Computed values

Th₂Ru₂Al (Immm, No. 71) | DFT (r2SCAN) | volume per atom: 21.3 A^3/atom
EuPd2PtP (P4/nmm) | DFT (r2SCAN) | volume per atom: 18.2 A^3/atom
Rb3VO4 (P21/m) | DFT (r2SCAN) | volume per atom: 20.3 A^3/atom
NdTmS₃ (Cmcm, No. 63) | DFT (r2SCAN) | volume per atom: 23.3 A^3/atom
Y₅Ni₂Pb (Pmmn, No. 59) | DFT (r2SCAN) | volume per atom: 25.7 A^3/atom
CaLaNi₃ (Aem2, No. 39) | DFT (r2SCAN) | volume per atom: 18.4 A^3/atom
Rh₅Cu₃ (R-3m, No. 166) | DFT (r2SCAN) | volume per atom: 13.0 A^3/atom
Ni3Si (Pm-3m) | DFT (r2SCAN) | volume per atom: 10.4 A^3/atom
VAlB₄ (P6/mmm, No. 191) | DFT (r2SCAN) | volume per atom: 8.2 A^3/atom
LaRhSi (P2₁3, No. 198) | DFT (r2SCAN) | volume per atom: 21.8 A^3/atom
NaBaAl₄O₆N (P6₃mc, No. 186) | DFT (r2SCAN) | volume per atom: 12.4 A^3/atom
Pd₂Ag₇ (P-31m, No. 162) | r²SCAN+rVV10 | volume per atom: 16.3 A^3/atom
Nd₃Sc₄Mg₁₃ (P4mm, No. 99) | DFT (r2SCAN) | volume per atom: 24.8 A^3/atom
BaNi (P6₃/mmc, No. 194) | DFT-PBE | volume per atom: 27.8 A^3/atom
Gd₂Ni₄GaP₃ (P4mm, No. 99) | DFT (r2SCAN) | volume per atom: 14.7 A^3/atom
ZrTeS (P2₁3, No. 198) | r²SCAN+rVV10 | volume per atom: 25.4 A^3/atom
LaIrZnSnSi (P4/nmm) | DFT (r2SCAN) | volume per atom: 20.6 A^3/atom
rhombohedral perovskite lanthanum aluminate | r²SCAN+rVV10 | volume per atom: 10.8 A^3/atom; vs experiment: volume = 10.85 Å³/atom (diffraction)
MgPt3B (P4mm) | DFT (r2SCAN) | volume per atom: 14.8 A^3/atom
Cs2SbBr6 (Fm-3m) | vdW-DF-cx | volume per atom: 34.8 A^3/atom
ScCu₂TlP₂ (P-3m1, No. 164) | DFT (r2SCAN) | volume per atom: 18.5 A^3/atom
copper aluminum ditelluride (P-4m2, No. 115) | DFT (r2SCAN) | volume per atom: 27.4 A^3/atom
AcMgNi₄ (F-43m, No. 216) | DFT (r2SCAN) | volume per atom: 15.5 A^3/atom
CaThSi3 (Cmcm) | r²SCAN+rVV10 | volume per atom: 21.4 A^3/atom
OsZn₂H₆ (R-3, No. 148) | DFT (r2SCAN) | volume per atom: 9.5 A^3/atom
PbCu₂SiS₄ (Cc, No. 9) | DFT (r2SCAN) | volume per atom: 20.8 A^3/atom
Ti₂CuCd (P4mm, No. 99) | DFT (r2SCAN) | volume per atom: 16.4 A^3/atom
CrVO4-type indium phosphate (Cmcm, No. 63) | r²SCANh | volume per atom: 12.1 A^3/atom; vs experiment: volume = 11.75 Å³/atom (diffraction)
ZrSe₂S (P2₁/m, No. 11) | r²SCAN+rVV10 | volume per atom: 22.8 A^3/atom
CaHf₄Pd₃ (P4/mmm, No. 123) | DFT (r2SCAN) | volume per atom: 19.9 A^3/atom
zinc titanium nitride (Pmc2₁, No. 26) | r²SCAN+rVV10 | volume per atom: 11.8 A^3/atom
NaMgSbO₄ (P1, No. 1) | DFT (r2SCAN) | volume per atom: 13.2 A^3/atom